Computed values

CoNiAl3 (Imm2)
functional: r²SCAN
volume: 13 Å^3/atom

Ga3NSb2 (P3m1)
functional: PBEsol
D(E) averaged from about 0.4 eV below to about 0.4 eV above E_F: 0.238 states/eV per atom

Nb5Ga2C3 (R-3m)
functional: SG4
D(E) averaged from about 0.2 eV below to about 0.2 eV above E_F: 0.327 states/eV per atom

ordered In0.5Sc0.5N (P3m1)
functional: r²SCAN
harmonic mean of the directional hole effective masses: 0.977 m_e
energy relative to the P-3m1 ordering with 50% unlike pairs: 13.55 meV atom⁻¹

Ta4Fe3 (P6/mmm)
functional: r²SCAN
D_calc: 14.09 g/cm³
average nearest-neighbor distance: 2.573 Å
cell parameter a: 4.880 Å
lattice constant c: 5.094 Å
mean distance between the iron site and the 12 closest atoms: 2.703 Å

BaMgAu (P-62m)
functional: TM
remark: doubtful: it includes the strain energy of another functional's geometry
enthalpy of formation: -0.4 eV per atom

Ru2RhNi2Co5 (R-3m)
functional: SevenNet-l3i5 (machine-learned potential)
volume: 12 Å^3/atom

Mg2Ti2Ir2InAl (P-4m2), (001)-plane biaxial strain: -0.5%
functional: MACE-MPA-0 (machine-learned potential)
volume: 16 Å^3/atom

CsCl-type NiMn
functional: MEAM (force field)
volume: 12 Å^3/atom
expt.: volume = 13.23 Å³/atom (diffraction)

Zn2SbTi3O8 (R-3m), -1% biaxial strain in the (10-10) plane
functional: HSE06
D(E) averaged from about 0.4 eV below to about 0.4 eV above E_F: 0.209 states/eV per atom

Mg3Pt2In2 (R-3m)
functional: r²SCAN
D(E) averaged from about 0.2 eV below to about 0.2 eV above E_F: 0.279 states/eV per atom
polycrystalline shear modulus in the Voigt-Reuss-Hill approximation: 28.89 GPa
VRH Young's modulus: 78.80 GPa
second-order elastic constant C11: 165.8 GPa
second-order elastic constant C12: 125.3 GPa
second-order elastic constant C13: 39.35 GPa

AgTlVF6 (F-43m), -3% biaxial strain in the (111) plane
functional: r²SCAN
cell parameter a: 8.488 Å
D_calc: 5.206 g/cm³
average nearest-neighbor distance: 2.033 Å
shortest V–X distance (X in the first shell): 1.847 Å
maximum first-shell bond length around vanadium: 1.862 Å
out-of-plane strain ε_⊥ for the (111) orientation: 5.004 %